| formula | space group | experiment | theory | atomic volume [Å^3/atom] |
|---|---|---|---|---|
| wurtzite AsIn | P63mc, #186 | AsIn (F-43m): volume 27.79 Å³/atom (diffraction) | DFT-LDA | 27.2 |
| VIr2Zn | P4/mmm | - | PET-OMAD-S (machine-learned potential) | 13.5 |
| CuMg3Sr | P21/m, #11 | - | GGA-PBEsol | 24.1 |
| Hf2AsP | R3m | - | PET-OMAD-S (machine-learned potential) | 18.4 |
| Cs3RbCa2H8 | Amm2 | - | HSE | 23.1 |
| GeSe4Sn2 | C2/m, #12 | - | DFT-LDA | 24.7 |
| AsCoO4 | Imma, #74 | - | HSE | 10.3 |
| InPSr | P4/nmm, #129 | - | HSE | 29.2 |
| Al8AuCaCu3 | C2/m, #12 | - | r²SCAN | 15.7 |
| ordered Ta1.5Nb0.5O5 | Pm, #6 | - | GGA-PBEsol | 17.4 |
| α-Ti | P63/mmc | volume 17.66 Å³/atom (diffraction) | r²SCAN | 17.3 |
| AlGaHf | P4/nmm, #129 | - | r²SCAN | 17.3 |